First-principles data

Formula  Symmetry  System  Method  Remark  Result  experiment
Hf2ZrS6  C2/m  -  PBE+D3(BJ)  -  average volume per atom 21.7 Å3/atom  -
cubic WNiSr2O6  Fm-3m, no. 225  -  r²SCAN  -  average volume per atom 12.3 Å3/atom  WNiSr2O6 (I4/m): volume = 12.22 Å³/atom (diffraction)
PbVPCl  -  nanosheet, at the lattice parameters of TaPbPCl  RPBE  -  calculated energy gap 0.00 eV  -
ZrN  P63/mmc, no. 194  +3% (0001) biaxial strain, out-of-plane dimension fixed  DFT-LDA  -  lowest zone-centre optic mode frequency (negative when imaginary) 164.3 1/cm  -
Si3CGe2  P3m1, no. 156  biaxial ε∥ = +2.25%, (0001) plane  SCAN  -  average volume per atom 18.2 Å3/atom  -
WGe2  I4/mmm, no. 139  shear strain of +3% between the [100] and [001] directions  PET-MAD-S 1.6 (machine-learned potential)  -  strain energy per atom 5.861 meV per atom; shear stress 4.209 GPa  -
LiBS2  P3m1, no. 156  -1% axial strain in the [0001] direction  GW (G0W0@PBE)  doubtful: the k-points may have missed a band edge, or a crossing of bands  calculated energy gap 1.95 eV  -
AlScCu2O4  P-3m1, no. 164  -  GGA-PBE  -  C33 434.5 GPa; C44 26.74 GPa; Poisson's ratio (Hill) 0.335; polycrystalline longitudinal sound velocity 6.850 km/s; polycrystalline transverse sound velocity 3.416 km/s; θD^el 502.7 K  -